First-principles data

| formula | symmetry | case | lab value | functional | result |
|---|---|---|---|---|---|
| CdZnLa2Cs2Te6 | Amm2, no. 38 | - | - | DFT (r2SCAN) | mean atomic volume 40.4 Å3/atom |
| α-tin | - | +2% biaxial strain in the (111) plane, other dimensions held | - | DFT (r2SCAN) | average nearest-neighbor distance 2.868 angstrom; shortest bond length from Sn to its first coordination sphere 2.868 angstrom; largest Sn–ligand distance in the first coordination shell 2.887 angstrom |
| diphosphorus triselenide | P-3m1, no. 164 | - | - | DFT (LDA) | mean atomic volume 19.9 Å3/atom |
| InLiKCsCl6 | P3m1, no. 156 | - | - | DFT (LDA) | computed band gap 3.35 eV |
| AuLa | Cmcm, no. 63 | - | - | DFT (PBEsol) | computed band gap 0.00 eV |
| fluorite-type Sn2Pt | - | -2.4% biaxial strain in the (110) plane | unstrained Sn2Pt (Fm-3m): volume 22.25 Å³/atom (diffraction) | optB88-vdW | mean atomic volume 23.9 Å3/atom |
| IrRu4Ti3 | R-3m, no. 166 | - | - | DFT (r2SCAN) | enthalpy of formation -0.52 eV/atom |
| lutetium titanate | C2/m, no. 12 | +3% uniaxial strain along [001], other dimensions held | - | hybrid DFT (HSE06) | computed band gap 5.48 eV |